Calculations on rhombohedral AlBi2FeO6 (R3) (-1% axial strain in the [0001] direction) with PBE (remark: not the ground state) yield a net moment of 0.50 μB per atom.

Calculations on trigonal titanium dichloride (TiCl2) (P-3m1) with LDA (remark: doubtful) yield a net moment of 0.00 μB per atom.

With PBE+D3(BJ), we obtain for trigonal Cl6ScV (P-31m) a net moment of 0.25 μB per atom.

Calculations on trigonal Mo2Te8VW (P3m1) with r2SCAN yield a net moment of 0.08 μB per atom.

With PBE+U, we obtain for orthorhombic Cr2O9S2 (Fdd2) a net moment of 0.15 μB per atom.

With PBEsol, we obtain for tetragonal Fe4Ni3Pt (I4/mmm) (same cell size and shape as Fe4CoNi3) a net moment of 1.51 μB per atom.

With HSE06, we obtain for Co6Zn2BN (P4/mmm) a net moment of 0.80 μB per atom.

With r2SCAN, we obtain for rhombohedral FeNi2O6Sb (R3) a net moment of 0.50 μB per atom.

With PBE, we obtain for rhodochrosite (MnCO3) (R-3c) (+1% uniaxial strain along [11-20]) a net moment of 0.00 μB per atom.

With HSE03, we obtain for rhombohedral bismuth ferrite (+3% axial strain in the [0001] direction) (remark: not the ground state) a net moment of 1.00 μB per atom. When BiFeO3 (perovskite) is measured, the saturation moment per atom is 0.01 μB (in a saturating field, 5 K, weak ferromagnetism of canted antiferromagnet, epitaxial film, SQUID magnetometry).

Calculations on trigonal Co5NiPd2 (P3m1) (+1.5% biaxial strain parallel to (0001)) with LDA yield a net moment of 1.12 μB per atom.

Calculations on rhombohedral Cl6Li2Re (R-3) with HSE06@PBE (remark: not the ground state) yield a net moment of 0.33 μB per atom.

With LDA, we obtain for rhombohedral Fe2O6SrZr (R32) a net moment of 0.00 μB per atom.

Calculations on monoclinic MgMnSe2 (Cm) (same cell size and shape as MgMnS2) with PBE yield a net moment of 1.21 μB per atom.

Calculations on cubic manganese disulfide (MnS2) (Pa-3) (-2.25% axial strain in the [111] direction) with HSE06 yield a net moment of 0.33 μB per atom.

With PBE+U, we obtain for monoclinic BaCr4La3O12 (Pm) a net moment of 0.00 μB per atom.

With PBEsol, we obtain for tetragonal manganese niobate (MnNb2O6) (P42/mnm) a net moment of 0.56 μB per atom.

Calculations on tetragonal CoCuSc2V2 (P4/mmm) with vdW-DF-cx yield a net moment of 0.11 μB per atom.

Calculations on ScAg2NiF7 (Imma) with PBE+U yield a net moment of 0.00 μB per atom.

Calculations on tetragonal MnNi2Sb (P4/mmm) (ordering with P4/mmm symmetry, 67% of pairs unlike) with LDA yield a net moment of 0.66 μB per atom. As measured, MnNi2Sb (Fm-3m) has a saturation moment per atom of 0.925 μB (low-temperature magnetization).

Calculations on monoclinic Cu2Mg5O7 (C2/m) with HSE03 yield a net moment of 0.14 μB per atom.

Calculations on a two-dimensional crystal of As2Br2TaV (biaxial in-plane strain ε = -0.5%) with PBEsol yield a net moment of 0.18 μB per atom.

With rSCAN, we obtain for cubic CFe4 (Pm-3m) (moments aligned ferromagnetically) a net moment of 1.98 μB per atom.

With PBE, we obtain for tetragonal Al2MnW (P4/mmm) a net moment of 0.62 μB per atom.

Calculations on triclinic Co2F6Tl (P1) with r2SCAN yield a net moment of 0.00 μB per atom.

Calculations on orthorhombic Co2CuNi (Pmm2) (-2.4% biaxial strain parallel to (001)) with PBEsol yield a net moment of 0.93 μB per atom.

Calculations on hexagonal CrGaO5Zn2 (P63/mmc) with r2SCAN yield a net moment of 0.33 μB per atom.

With PBEsol, we obtain for cubic AlBi2O6Ru (Fm-3m) (at 6 GPa) (remark: doubtful) a net moment of 0.05 μB per atom.

With PBE, we obtain for cubic CdNi4O8Zn (F-43m) a net moment of 0.29 μB per atom.

With PBE, we obtain for orthorhombic Ge4PbTi3 (Amm2) (same cell size and shape as PbSi3Ge4) a net moment of 0.14 μB per atom.

Calculations on rhombohedral GaMgMn2Ni4 (R-3m) with vdW-DF-cx yield a net moment of 1.04 μB per atom.

Calculations on tetragonal BiO3V (P4mm) with PBEsol yield a net moment of 0.37 μB per atom.